Simulation summary

We ran PET-OMat-S (machine-learned potential) on Fe4Ni [I4/m] and found that its elastic constant C44 is 104.1 GPa, its Voigt-Reuss-Hill Poisson ratio ν_VRH is 0.325, its polycrystalline P-wave velocity is 5.469 km/s, its vt (polycrystal) is 2.787 km/s and its θD from the mean sound velocity is 411.1 K.
We ran DFT (PBE) on Co [Fm-3m] and found that its elastic constant C44 is 169.2 GPa, its maximum atom-resolved spin moment is 1.623 Bohr magnetons, its Voigt-Reuss-Hill Poisson ratio ν_VRH is 0.307, its polycrystalline P-wave velocity is 6.615 km/s, its vt (polycrystal) is 3.493 km/s and its θD from the mean sound velocity is 525.2 K. Experimentally, it has a C44 of 92 GPa (298 K), a Poisson's ratio of 0.337 (β (fcc), 298 K) and a Debye temperature of 410 K (cubic). Experimentally, Co (P63/mmc) has a longitudinal speed of sound of 5.88 km/s (293 K) and a transverse speed of sound of 3.04 km/s. Experimentally, Co (cubic close-packed (fcc), nanocrystalline, Fm-3m) has an ordered moment of 1.8 μB (film, 21.6 nm, for Co, 300 K, SQUID magnetometry).
When Cd2HgSe2S [P3m1] is calculated with Stillinger-Weber (force field), the elastic constant C44 is 25.77 GPa, the ω_max(Γ) of the simulation cell is 360.0 cm-1, the formation energy referenced to the P3m1 phases of Cd2HgS3 and Cd2HgSe3 is 9.414 meV atom⁻¹, the Voigt-Reuss-Hill Poisson ratio ν_VRH is 0.278, the polycrystalline P-wave velocity is 3.847 km/s and the vt (polycrystal) is 2.133 km/s.
When Co3Zn2 [P3m1] is calculated with PET-OMat-S (machine-learned potential), the elastic constant C44 is 57.07 GPa.
When ScInO3 [R32] is calculated with DFT (PBEsol), the elastic constant C44 is 69.80 GPa, the Voigt-Reuss-Hill Poisson ratio ν_VRH is 0.326, the polycrystalline P-wave velocity is 6.904 km/s, the vt (polycrystal) is 3.511 km/s and the θD from the mean sound velocity is 509.4 K.
When Mo3MnAl2 [P4mm] is calculated with MACE-MPA-0 (machine-learned potential), the elastic constant C44 is 74.32 GPa, the Voigt-Reuss-Hill Poisson ratio ν_VRH is 0.322, the polycrystalline P-wave velocity is 6.070 km/s, the vt (polycrystal) is 3.112 km/s and the θD from the mean sound velocity is 424.7 K.
When PbSnSSe [R3m] is calculated with PET-OMAD-S (machine-learned potential), the elastic constant C44 is 44.82 GPa, the Voigt-Reuss-Hill Poisson ratio ν_VRH is 0.297, the polycrystalline P-wave velocity is 3.499 km/s, the vt (polycrystal) is 1.878 km/s and the θD from the mean sound velocity is 210.8 K.
We ran MACE-MPA-0 (machine-learned potential) on ordered Mg0.4Zn0.6O [R3m] and found that its elastic constant C44 is 38.00 GPa.
We ran DFT (PBE) on ferroelectric lithium tantalate and found that its elastic constant C44 is 81.34 GPa, its Voigt-Reuss-Hill Poisson ratio ν_VRH is 0.223, its polycrystalline P-wave velocity is 5.639 km/s, its vt (polycrystal) is 3.369 km/s and its θD from the mean sound velocity is 501.7 K. When it is measured, the C44 is 96 GPa, the Poisson's ratio is 0.207 (trigonal, 298 K, Hill average of measured adiabatic single-crystal elastic constants), the longitudinal speed of sound is 6.16 km/s, the transverse speed of sound is 3.6 km/s and the Debye temperature is 527.6 K (trigonal, 298 K, from elastic constants, Hill average of measured adiabatic single-crystal elastic constants).
When Pb3SnSeTe3 [P4/mmm] is calculated with DFT (PBE) (remark: doubtful), the elastic constant C44 is 15.03 GPa, the Voigt-Reuss-Hill Poisson ratio ν_VRH is 0.240, the polycrystalline P-wave velocity is 3.158 km/s, the vt (polycrystal) is 1.846 km/s and the θD from the mean sound velocity is 189.0 K.
We ran PET-OMat-S (machine-learned potential) on In2GaSb3 [P3m1] and found that its elastic constant C44 is 16.49 GPa.
When zinc(II) selenide [P4/nmm] is calculated with r²SCAN+D4, the elastic constant C44 is 14.84 GPa.
When RuFe2Ni [P4/mmm] is calculated with PET-OMat-S (machine-learned potential), the elastic constant C44 is 90.09 GPa.
We ran PET-MAD-S 1.6 (machine-learned potential) on CuAu-ordered copper indium diselenide and found that its elastic constant C44 is 30.23 GPa, its Voigt-Reuss-Hill Poisson ratio ν_VRH is 0.339, its polycrystalline P-wave velocity is 3.916 km/s, its vt (polycrystal) is 1.933 km/s and its θD from the mean sound velocity is 222.2 K. Measurements on CuInSe2 (I-42d) find a Poisson's ratio of 0.35 (polycrystal, 295 K, from pulse-echo speeds of sound). Measurements on CuInSe2 (chalcopyrite, I-42d) find a Debye temperature of 221.9 K. Measurements on CuInSe2 (diamond-like, I-42d) find a longitudinal speed of sound of 3.77 km/s (literature experiment) and a transverse speed of sound of 2.1 km/s (literature experiment).
When Ag6GaSn [P-6m2] is calculated with PET-OMat-S (machine-learned potential), the elastic constant C44 is 10.03 GPa, the ω_max(Γ) of the simulation cell is 142.3 cm-1, the Voigt-Reuss-Hill Poisson ratio ν_VRH is 0.434, the polycrystalline P-wave velocity is 3.057 km/s, the vt (polycrystal) is 1.046 km/s and the θD from the mean sound velocity is 133.8 K.
We ran EAM (force field) on Fe4Co3Ni [P4/mmm] and found that its elastic constant C44 is 122.3 GPa.
When ordered Cd0.2Zn0.8S [R3m] is calculated with Stillinger-Weber (force field), the elastic constant C44 is 25.04 GPa.
We ran PET-OMAD-S (machine-learned potential) on CdIn2 [C2/m] (remark: doubtful: it relaxed to a cell whose proportions differ from the given one's by over 8%) and found that its elastic constant C44 is 2.87 GPa, its Voigt-Reuss-Hill Poisson ratio ν_VRH is 0.460, its polycrystalline P-wave velocity is 2.450 km/s, its vt (polycrystal) is 0.665 km/s and its θD from the mean sound velocity is 78.11 K.
We ran PET-OMat-S (machine-learned potential) on WCrPN [P3m1] and found that its elastic constant C44 is 178.5 GPa, its ω_max(Γ) of the simulation cell is 497.8 cm-1, its formation energy referenced to the P3m1 phases of WCrN2 and WCrP2 is 137.1 meV atom⁻¹, its Voigt-Reuss-Hill Poisson ratio ν_VRH is 0.248, its polycrystalline P-wave velocity is 6.374 km/s and its vt (polycrystal) is 3.691 km/s.
When aluminium sulfide [R-3c] is calculated with r²SCAN+rVV10, the elastic constant C44 is 54.40 GPa, the Voigt-Reuss-Hill Poisson ratio ν_VRH is 0.265, the polycrystalline P-wave velocity is 8.057 km/s, the vt (polycrystal) is 4.559 km/s and the θD from the mean sound velocity is 585.6 K.
When NiCu2Al3 [P-3m1] is calculated with PET-OMat-S (machine-learned potential), the elastic constant C44 is 41.32 GPa.
When CdHgSSe [P3m1] is calculated with PET-MAD-S 1.6 (machine-learned potential), the elastic constant C44 is 12.22 GPa, the Voigt-Reuss-Hill Poisson ratio ν_VRH is 0.372, the polycrystalline P-wave velocity is 3.347 km/s, the vt (polycrystal) is 1.512 km/s and the θD from the mean sound velocity is 168.2 K.
When YLuSc2O6 [R3] is calculated with DFT (PBEsol), the elastic constant C44 is 76.06 GPa, the Voigt-Reuss-Hill Poisson ratio ν_VRH is 0.308, the polycrystalline P-wave velocity is 6.728 km/s, the vt (polycrystal) is 3.546 km/s and the θD from the mean sound velocity is 506.0 K.
When Nb2VCN2 [I4/mmm] is calculated with PET-OMat-S (machine-learned potential), the elastic constant C44 is 89.51 GPa, the Voigt-Reuss-Hill Poisson ratio ν_VRH is 0.287, the polycrystalline P-wave velocity is 7.777 km/s, the vt (polycrystal) is 4.250 km/s and the θD from the mean sound velocity is 641.5 K.